First-principles data

BaFeO3 in Pm-3m, [001], [110] shear strain component = +0.75%
functional: DFT (PBE)
electronic density of states near the Fermi level (within about 0.2 eV): 0.229 states/eV per atom
degree of spin polarisation around E_F: -15.05 %
maximum site-projected spin moment: 2.811 μB
total energy per atom referenced to zero strain: 0.242 meV atom⁻¹
shear stress: 0.828 GPa

CdZnSn2O6 in R3, -1.5% uniaxial strain along [11-20]
functional: DFT (r2SCAN)
theoretical direct band gap: 1.998 eV

CuZr in Cm, (010) in-plane biaxial strain of +3%
functional: DFT (PBE)
atomic volume: 18.1 Å3/atom

wurtzite MgTe in P63mc, (0001) in-plane biaxial strain of +0.75%
functional: optB88-vdW
atomic volume: 34.8 Å3/atom
measured: unstrained MgTe (P63mc): volume = 33.00 Å³/atom (diffraction)

WAs in I41md, on the lattice of NbAs
functional: DFT (PBE)
theoretical band gap: 0.00 eV

Si2CGe in R3m
functional: GFN1-xTB (tight binding)
atomic volume: 16.6 Å3/atom

NbWCN in Pmma
functional: DFT (r2SCAN)
E_form: -0.53 eV per atom

HfTaN2 in P4/mmm
functional: MACE-MPA-0 (machine-learned potential)
E_form: -1.36 eV per atom

InSe, two-dimensional crystal, ε_biax = +1% in plane
functional: PBE0@PBE
CBM depth below vacuum: 4.19 eV

Ta2CSi in Pmmn, at p = 12 GPa
functional: DFT (PBE)
electronic density of states near the Fermi level (within about 0.2 eV): 0.515 states/eV per atom

TaS2 in R-3m
functional: PBE+D3(BJ)
softest optical mode frequency at q = 0 (negative if unstable): 225.2 cm-1

Hf2SiO in R-3m
functional: WC
remark: doubtful
electronic density of states near the Fermi level (within about 0.2 eV): 0.238 states/eV per atom

Pb2HfRuO6 in Fm-3m
functional: DFT (PBEsol)
electronic density of states near the Fermi level (within about 0.2 eV): 0.303 states/eV per atom
degree of spin polarisation around E_F: -76.31 %
maximum site-projected spin moment: 1.357 μB

HgZnS2 in P3m1
functional: DFT (r2SCAN)
theoretical direct band gap: 0.647 eV

MgZnO2 in P3m1, (11-20) in-plane biaxial strain of +3%
functional: DFT (PBEsol)
theoretical direct band gap: 1.483 eV
measured: MgZnO2 (alloy, P63mc): band gap = 4.5 eV (film)

Zn2HfSnO6 in R3
functional: DFT (PBEsol)
lattice parameter a: 5.278 Å
unit-cell edge length c: 14.20 Å
ρ: 7.617 g/cc
mean nearest-neighbour (NN) spacing: 1.998 Å
smallest first-neighbour distance of tin: 2.053 Å
longest Sn bond length in the first coordination shell: 2.093 Å

CdSn3O4 in P3m1
functional: AM05
directionally averaged hole effective mass (harmonic mean): 4.088 m₀

cubic perovskite CaHfO3 in Pm-3m
functional: PET-OMat-S+D3(BJ) (machine-learned potential)
atomic volume: 13.6 Å3/atom

CsAgCrF6 in Imma
functional: PBE+U
maximum site-projected spin moment: 2.870 μB

delta-HAlO2 in Pmn21
functional: DFT (PBE)
theoretical band gap: 5.68 eV

rock-salt ZrN
functional: revPBE
bulk modulus B: 242 GPa
measured: bulk modulus = 249 GPa (cubic rocksalt)

TaWRu3Co3 in P4mm
functional: DFT (r2SCAN)
atomic volume: 13.0 Å3/atom

NbMoRu6 in P-6m2
functional: MACE-MPA-0 (machine-learned potential)
E_form: -0.10 eV per atom

BaCu2O2 in I41/amd, (100) in-plane biaxial strain of -4.5%
functional: mBJ
effective mass of electrons: 0.39 m₀

hcp Ag in P63/mmc, -2% biaxial strain in the (0001) plane
functional: DFT (PBE)
atomic volume: 17.5 Å3/atom
measured: unstrained Ag (P63/mmc): volume = 17.81 Å³/atom (diffraction)

half-Heusler VNiAs
functional: DFT (PBE)
magnetic moment per atom: 0.65 μ_B/atom

TaMoC2 in P4/mmm
functional: DFT (PBEsol)
Debye characteristic temperature from elastic data: 641.4 K

CoFe in Cmmm
functional: DFT-LDA
electronic density of states near the Fermi level (within about 0.2 eV): 1.119 states/eV per atom
Fermi velocity averaged over the Fermi surface: 3.324 10⁵ m/s
degree of spin polarisation around E_F: -57.83 %
maximum site-projected spin moment: 2.415 μB
measured: CoFe (ordered CsCl type, Pm-3m): ordered moment = 3.05 μB (for Fe, approximate)

SiGeC14 in Imm2, (001) in-plane biaxial strain of +1.5%
functional: GFN1-xTB (tight binding)
atomic volume: 7.2 Å3/atom

VTa2NbO8 in Pm
functional: DFT (r2SCAN)
degree of spin polarisation around E_F: 39.55 %
maximum site-projected spin moment: 1.982 μB

NaLaMnO4 in P4/nmm
functional: PBE+U
atomic volume: 13.0 Å3/atom

LiNbO2 in P63/mmc, (0001) in-plane biaxial strain of -1%
functional: GW (G0W0@PBE)
theoretical band gap: 2.50 eV